Simulation summary

When Ac₂S₂Se (space group P3̄m1, trigonal) is calculated with r2SCAN+D4, the volume is 30.4 Å³/atom.
We ran DFT-r2SCAN on Li3MgCd2P3 (space group C2/m) and found that its volume is 18.7 Å³/atom.
We ran DFT-PBE on Cs2BeSiS4 (space group Fddd) and found that its volume is 30.1 Å³/atom.
When CsGa₁₉Ge₁₇Te₁₈ (space group R3m, rhombohedral) is calculated with r2SCAN+rVV10, the volume is 32.7 Å³/atom.
When ordered Ge₀.₅Si₀.₅HCl₃ (space group Pmn2₁, orthorhombic) is calculated with r2SCAN+rVV10, the volume is 23.9 Å³/atom.
When As₂ErNi₄ (space group P4₂/mnm, tetragonal) is calculated with DFT-r2SCAN, the volume is 13.7 Å³/atom. Experiment gives it a volume of 13.98 Å³/atom (diffraction).
We ran DFT-r2SCAN on Ta2NbWCo2 (space group Fmm2) and found that its volume is 15.0 Å³/atom.
We ran r2SCAN+rVV10 on RbFeZnAs2 (space group P42/mmc) and found that its volume is 23.2 Å³/atom.
When SrRe2P2 (space group I4/mmm) (no spin) is calculated with DFT-r2SCAN, the volume is 19.1 Å³/atom.
When O₃PtRa (space group P6₃mc, hexagonal) is calculated with DFT-r2SCAN, the volume is 16.4 Å³/atom.
When GdOs2Si2 (space group I4/mmm) is calculated with DFT-PBE, the volume is 17.1 Å³/atom.
When Pd2IrSb (space group F-43m) is calculated with DFT-r2SCAN, the volume is 16.0 Å³/atom.